At the DFT-r2SCAN level, the MgLaCuZn(110) surface (F-43m) (thickness t = 4.9 Å) shows a ⟨dNN⟩ of 2.726 angstrom, a slab thickness between the outermost nuclei of 2.888 angstrom and a smallest interatomic separation of 2.696 angstrom. According to r²SCAN+SOC, the (0001) surface of VMo6 (R-3m) (18.8 Å film) has an electron work function of 4.0 eV. At the PET-OMat-S (machine-learned potential) level, MgPrGa (P-62m) shows a cell volume per atom of 25 Å3/atom. In the lab, it shows a volume of 24.39 Å³/atom (diffraction). At the HSE12 level, the YScCu2Ga2(11-20) surface (P-3m1) (thickness t = 8.5 Å) shows a computed energy gap of 0.0 eV. At the DFT-r2SCAN level, the V4NiGa(100) surface (Cmmm) (thickness t = 7.8 Å) shows a ⟨dNN⟩ of 2.438 angstrom, a slab thickness between the outermost nuclei of 5.830 angstrom and a smallest interatomic separation of 2.428 angstrom. According to MACE-MPA-0 (machine-learned potential), YCuSTe (P21/c) has a cell volume per atom of 22 Å3/atom. According to PET-OMat-S (machine-learned potential), Ag4Hg2SiGeS2Te6 (Cm) has a formation energy per atom of -0.1 eV/atom. At the DFT-HSE06 level, a neutral Tl interstitial in RbTlC2O6 (R-3) (30-atom cell) shows a largest atomic shift in the host crystal of 0.697 angstrom. According to DFT-HSE06, a Re_Zn center in wolframite-type zinc tungsten oxide (1 out of 4) has a computed max. energy gap near EF of 2.010 eV, a computed ε(lowest unoccupied) − ε(highest occupied) of 0.467 eV, a total spin magnetic moment of the cell of 1 Bohr magnetons and a max. atomic spin moment ms of 1.770 Bohr magnetons. According to PET-OMat-S (machine-learned potential), the LaFe2C2(010) surface (Fddd) (thickness t = 4.3 Å) has a specific surface energy of 1.0 J m-2. According to optPBE-vdW, a Bi_Sn center (next to 4 Ge) in ordered Sn0.4Ge0.6 (C2/c) (1 out of 12) has an electronic DOS in a window of about ±0.4 eV centered on the Fermi energy of 0.171 states/eV per atom. According to TM, a V_Si^{0} center (site 2 of 3) in Ca2TaPt3Si4 (P-4m2) (40-atom supercell, referenced to the pure elements) (remark: doubtful: it includes the strain energy of another functional's geometry) has a formation enthalpy of 1.8 eV.